DFT results

compound & space group & case & method & result & expt. \\
\hline
NiB (nickel monoboride) & Cmcm & at 12 GPa & DFT-PBEsol & a-axis length 2.844 Å; b 7.233 Å; unit-cell parameter c 2.932 Å; crystal density 7.654 g/cm³; average nearest-neighbor distance 1.913 Å; minimum distance from Ni to its nearest neighbors 2.054 Å & NiB (Cmcm): a = 2.925, b = 7.396, c = 2.966 Å (diffraction, on the paper's own axes); NiB (Cmcm) at ambient pressure: density 7.195 g/cm³ (X-ray) \\
rock-salt potassium bromide & - & at 3 GPa & DFT-PBEsol & a-axis length 6.262 Å; crystal density 3.220 g/cm³; average nearest-neighbor distance 3.131 Å; minimum distance from K to its nearest neighbors 3.131 Å; longest K bond length in the first coordination shell 3.131 Å; volume strain εV -12.86 % & KBr (NaCl type, Fm-3m) at ambient pressure: a = 6.6 Å (298 K); KBr (cubic, Fm-3m) at ambient pressure: density 2.75 g/cm³ (specific gravity) \\
TaMoCN & P3m1 & - & DFT-PBEsol & a-axis length 2.905 Å; unit-cell parameter c 5.745 Å; crystal density 11.98 g/cm³; average nearest-neighbor distance 2.184 Å & - \\
fcc copper & - & at 8 GPa & DFT-PBEsol & a-axis length 3.513 Å; crystal density 9.740 g/cm³; average nearest-neighbor distance 2.484 Å; minimum distance from Cu to its nearest neighbors 2.484 Å; longest Cu bond length in the first coordination shell 2.484 Å; volume strain εV -4.174 % & Cu (Fm-3m) at ambient pressure: density 8.94 g/cm³ (annealed); Cu (fcc, Fm-3m) at ambient pressure: a = 3.61 Å (298 K) \\